- MoS4Ta (P-6m2), under 1.5 GPa pressure: LDA density of states within about 0.2 eV of the Fermi level 0.395 states/eV per atom
- LiS2Sb (C2/c), (100) plane strained biaxially by -1%: PBEsol lattice constant a 7.601 Å, lattice constant b 7.520 Å, lattice constant c 6.583 Å, density 4.122 g/cm³, mean distance to the nearest neighbour 2.648 Å, shortest distance from Li to its first shell of neighbours 2.669 Å [measured: LiS2Sb (C2/c): a = 8.021, b = 7.924, c = 6.699 Å (293 K, powder X-ray diffraction, on the paper's own axes)]